Al₂Mg₃O₆ (space group R3m, no. 160), biaxially strained by +1.6% in the (0001) plane, cell otherwise fixed by r2SCAN+D4 -> m_e* 0.35 m_e
chalcopyrite InLiSe₂ (space group I4̄2d, no. 122) by HSE06@PBE -> calculated minimum direct band gap 2.334 eV; vs measured: InLiSe2 (Pna21): band gap 2.83 eV (300 K, UV-vis-NIR transmission)
Pb₃Sr (space group Pm3̄m, no. 221) by MS2 (remark: doubtful: it includes the strain energy of another functional's geometry) -> ΔE_f -0.37 eV per atom
S₈SnTiZr₂ (space group C2/m, no. 12), (100) biaxial strain, ε = +0.8% by DFT-PBE -> distance from Ti to its farthest first-shell neighbor 2.470 Å, strain perpendicular to the (100) plane -0.747 %
CNNb₂ (space group C2/m, no. 12), uniaxially strained by +3% along [100] by DFT-PBE -> average volume per atom 11.3 A^3/atom
Nb₂O₆SnSr (space group P4/mmm, no. 123) by DFT-PBE -> DOS within ~0.2 eV of E_F 0.351 states/eV per atom
pyrochlore Bi2Sn2O7 (space group Fd-3m), -1% uniaxial strain along [001] by DFT-PBE (remark: doubtful) -> direction-averaged hole mass m_h (harmonic mean) 3.191 m_e
Mg₃SeTe₂ (space group Imm2, no. 44) by GLLB-SC (remark: doubtful) -> direction-averaged hole mass m_h (harmonic mean) 0.825 m_e
HfN₄NbTi₂ (space group Pmm2, no. 25) by MACE-MPA-0 (machine-learned potential) (remark: without LO-TO splitting) -> highest phonon wavenumber at q = 0 (without LO–TO splitting) 549 1/cm
Hf3ZrO8 (space group Pmm2), +2.25% biaxial strain in the (100) plane by WC -> direction-averaged hole mass m_h (harmonic mean) 1.196 m_e
rock-salt CsCl (space group Fm-3m) by DFT (r2SCAN) -> calculated minimum direct band gap 5.496 eV; vs measured: CsCl (CsCl type, Pm-3m): band gap 8.3 eV (mostly low-temperature values)
B2 CoTi (space group Pm-3m) by DFT-PBEsol -> DOS within ~0.2 eV of E_F 1.006 states/eV per atom, mean Fermi velocity ⟨v_F⟩ 3.264 10⁵ m/s, spin polarization around the Fermi energy 22.11 %, largest on-site spin moment 0.807 μ_B
AsScSe₂Te (space group R3m, no. 160) by DFT-PBE (remark: doubtful: the gap is so narrow that the bands may be inverted) -> direction-averaged hole mass m_h (harmonic mean) 0.126 m_e
ScAlN2 (space group P4/mmm), +3% biaxial strain in the (100) plane by DFT (r2SCAN) -> direction-averaged hole mass m_h (harmonic mean) 0.318 m_e, total energy per atom referenced to zero strain 29.18 meV atom⁻¹, mean in-plane stress (negative in compression) 15.06 GPa
CdHgBr4, sheet, +3.2% uniaxial strain in its plane, at right angles to a shortest lattice vector by PBE+D3(BJ) -> ionization potential 7.04 eV
θ-NTa, (0001) biaxial strain, ε = -2.4% by DFT-PBE -> density of states at the Fermi energy 0.030 states/eV per atom, total energy per atom referenced to zero strain 33.16 meV atom⁻¹, mean in-plane stress (negative in compression) -20.94 GPa
Fe2Co3Ni3 (space group P-4m2) by PET-OMat-S (machine-learned potential) -> isotropic shear modulus μ (Hill approximation) 87.08 GPa, Young's modulus E in the Hill approximation 224.1 GPa, elastic stiffness coefficient c11 235.8 GPa, elastic stiffness coefficient c12 135.6 GPa, elastic stiffness coefficient c13 149.4 GPa, elastic stiffness coefficient c33 237.7 GPa
ordered Ga₀.₅Al₀.₅P (space group Cm, no. 8) by MACE-MPA-0 (machine-learned potential) -> ΔE_f -0.52 eV per atom
Al₂P₇Sc₅ (space group C2/m, no. 12), biaxially strained by +2% in the (010) plane, cell otherwise fixed by LAK -> DOS within ~0.4 eV of E_F 0.080 states/eV per atom
AgAu2Sn (space group Pmm2), +2.4% uniaxial strain along [010] by DFT (r2SCAN) -> average volume per atom 19.1 A^3/atom
Ge3C (space group P-4m2) by DFT-PBE -> crystal density 5.451 g/cc, mean nearest-neighbor separation 2.189 Å, unit-cell parameter a 3.642 Å, lattice parameter c 5.281 Å, mean distance between the carbon site and the 4 closest atoms 2.122 Å
AlBiFe₂O₆ (space group R3, no. 146), (0001) biaxial strain, ε = -3% by DFT-PBE -> average volume per atom 11.0 A^3/atom
BaSSb₂Ti₂ (space group P4/mmm, no. 123), uniaxially strained by +0.8% along [001] by PET-OMat-S (machine-learned potential) -> average volume per atom 24.9 A^3/atom
CaZn3O4 (space group I-42m), +1% uniaxial strain along [100] by DFT-PBE -> calculated minimum direct band gap 1.484 eV